DFT results

HSE12 gives Co3FeV4Ta4 (P422, #89) (remark: doubtful: the cell isn't fully relaxed) a density of electronic states g(E) within roughly 0.4 eV on either side of the Fermi level of 0.583 states/eV per atom and a mixing energy relative to TaVCo and TaVFe in the P4/nbm structure of 3.721 meV per atom.

HSE06 gives AlYSi (P-62m, #189) a calculated band gap of 0.00 eV.

r2SCAN gives a substitutional N impurity at the O site (next to 4 Gd) in MoGd6O12 (R-3, #148) (doped with 4.17% nitrogen) (remark: doubtful) a net spin magnetisation per cell of 83 Bohr magnetons and a maximum local spin moment of 6.745 Bohr magnetons.

r2SCAN+D3(BJ) predicts that HfZr2SeSTe4 (Cm) has a density of electronic states g(E) within roughly 0.4 eV on either side of the Fermi level of 0.205 states/eV per atom and a mixing energy relative to HfZr2Se2Te4 and HfZr2S2Te4 in the Cm structure of 1.209 meV per atom.

r2SCAN gives In4Zn4PO9 (Cm, #8) (far configuration) (remark: doubtful: the reference from which the result counts may be unsound) a pair association energy (negative favors association) of -0.820 eV.

r2SCAN+rVV10 predicts that Hf3TiS2Se6 (P3m1) has a calculated largest eigenvalue gap in the neighborhood of the Fermi level of 0.294 eV and a calculated energy separation between the highest filled and lowest empty states of 0.294 eV.

PBEsol predicts that a (11-20)-oriented surface of Ga2InBAs4 (R3m, #160) (3.9 Å thin film) has an ionization potential of 5.33 eV.

PBEsol gives Nb2VC2 (C2/m) an E_f of -0.60 eV atom⁻¹.

r2SCAN gives Pd4Ti2ZrSb4 (I-42m, #121) an E_f of -0.72 eV atom⁻¹.

revM06 gives a substitutional Si impurity at the N site (site 1 of 2) in β-NaFeO2-type zinc germanium nitride (sublattice concentration 1/16) a calculated largest eigenvalue gap in the neighborhood of the Fermi level of 2.662 eV, a calculated energy separation between the highest filled and lowest empty states of 2.662 eV, a net spin magnetisation per cell of 1 Bohr magnetons and a maximum local spin moment of 0.243 Bohr magnetons. Experiment gives undoped ZnGeN2 (Pna21) a band gap of 3.4 eV (photoluminescence).

LDA predicts that a (010)-oriented surface of PtY2Si (Amm2, #38) (9.9 Å thin film) (remark: doubtful: it includes the strain energy of another functional's geometry) has a γ_surf of 1.57 J/m^2.

r2SCAN predicts that BiHg3AgO6 (R-3c, #167) (remark: doubtful: the cell is unstable against strain in DFT) has a compression modulus of 55 GPa.

HSE06 gives Al4NiCoRu2 (I4/mmm, #139) (remark: doubtful: it includes the strain energy of another functional's geometry) an E_f of -0.73 eV atom⁻¹.

r2SCAN predicts that a (001)-oriented slab of sodium antimony disulfide (thickness ~11 Å, Ag replacing the outermost Na atoms) has an electron affinity (EA) of 4.66 eV.

PBEsol gives vacancy-ordered double perovskite potassium hexachlorotitanate (Fm-3m, #225) a mean atomic volume of 25.6 Å³ per atom. When it is measured, the volume is 26.08 Å³/atom (diffraction).

r2SCAN gives the neutral Ga vacancy (site 6 of 8) in a sheet of Ga4Te2SeS (32-atom simulation cell) (remark: doubtful) a net spin magnetisation per cell of 0.333 Bohr magnetons and a maximum local spin moment of 0.081 Bohr magnetons.